Q: What does r²SCAN give for Ga6MgLa2 (#164)?
A: The bulk modulus K is 68 GPa.

Q: What does r²SCAN+U give for ZrMn24Si7O32F16 (#8)?
A: The ρ is 4.11 g/cm^3 and the formation energy with respect to competing phases is 21 meV per atom.

Task: estimate the derived from HSE06, and from the study of doping limits (r²SCAN, against HSE06's band edges) result for Ca2LaTaO6 (P21).
Answer: doping-limit window width 2.59 eV

Q: What does r²SCAN+rVV10 give for RuBi24Sb7S48(101) surface (#1)?
A: The surface formation energy is 0.39 J/m².

Task: estimate the r²SCAN+rVV10 result for Sc8C3N(01-15) surface (#166).
Answer: surface formation energy 1.58 J/m²

Task: estimate the r²SCAN result for NiZrBC(111) surface (#129) (nonmagnetic calculation).
Answer: workfunction 4.13 eV

Q: What does r²SCAN+rVV10 give for Sc3Te2Se (C2/m)?
A: The G-modulus is 39 GPa and the E-modulus is 100 GPa.

Task: estimate the HSE result for TlTiTaO5 (Pnma).
Answer: calculated bandgap 4.11 eV

Task: estimate the r²SCAN result for the (001) surface of LaRu2Al2B (P4/mmm).
Answer: surface formation energy 1.43 J/m²

Task: estimate the RPBE result for Ni21W2B6(111) surface (#225).
Answer: energy of hydrogen adsorption with the revised Perdew–Burke–Ernzerhof (RPBE) functional -0.60 eV, ΔE_CH3* (RPBE) 0.79 eV and H adsorption energy minus CH3 adsorption energy (RPBE) -1.39 eV

Task: estimate the the study of doping limits (r²SCAN, against HSE06's band edges) result for Ga2MgSiN4 (#121).
Answer: n-type dopability limit below the conduction-band minimum (CBM) 0.40 eV and p-type doping limit relative to the valence band maximum 1.71 eV

Experimentally, CaMoO4 (I41/a) has a volume of 12.98 Å³/atom (diffraction).
Task: estimate the HSE result for calcium molybdenum oxide (#12).
Answer: cell volume per atom 16.9 Å³/atom

Q: What does HSE06+D3 give for a neutral missing S atom in Bi2Ge2S5 (#164) (sulfur chemical potential at its upper limit)?
A: The energy of formation is 1.56 eV.

Q: What does r²SCAN give for GaCu2GePS3 (#8)?
A: The bulk modulus K is 85 GPa.

Q: What does the study of adsorption in BEEF-vdW (on RPBE's structures) give for Ti5HfN5(010) surface (#12)?
A: The BEEF-vdW ensemble uncertainty in the H adsorption energy is 0.13 eV.

Q: What does r²SCAN give for NbErN2 (#194)?
A: The ρ is 10.05 g/cm^3 and the formation energy with respect to competing phases is -34 meV per atom.

Task: estimate the r²SCAN result for Ni3Ti2Ge (#194).
Answer: ρ 7.45 g/cm^3, formation energy with respect to competing phases 87 meV per atom, energy of cohesion 5.05 eV per atom and Fermi-level density of states 0.88 per eV per atom

Task: estimate the r²SCAN result for zinc-blende magnesium selenide(110) surface.
Answer: IE (semilocal DFT) 6.57 eV and electron affinity (semilocal DFT) 3.26 eV

Task: estimate the r²SCAN result for Nb6AuIn (Pm-3).
Answer: bulk modulus K 178 GPa

Q: What does r²SCAN+rVV10 give for ZnAg2GeTeS3(11-1) surface (#8) (remark: perhaps lowered by a distortion)?
A: The surface formation energy is 0.54 J/m².

Task: estimate the r²SCAN result for Zn9AgMn2(111) surface (#123).
Answer: surface formation energy 1.16 J/m²

Task: estimate the r²SCAN result for Sc2TeS (#160).
Answer: specific surface energy of the easiest face in its most favourable termination 0.91 J/m² and work function ϕ of the energetically favoured termination of the easiest-to-form crystal face 3.74 eV

Q: What does r²SCAN give for GaFeMgO4 (#91)?
A: The ΔHf is -2.21 eV per atom.

Q: What does HSE give for cobalt dititanate (#63)?
A: The HSE06 frequency of the strongest IR mode is 384 cm^-1, the integrated molar absorption coefficient of the strongest IR line at the HSE06 level is 2828 km/mol per formula unit, the summed intensity of all IR-active modes per unit volume with the HSE06 hybrid functional is 124.82 km/mol per Å³, the fraction of the total IR intensity in the strongest line (HSE06) is 25 % and the ω_max(Γ) in HSE06 without LO-TO splitting is 793 cm^-1.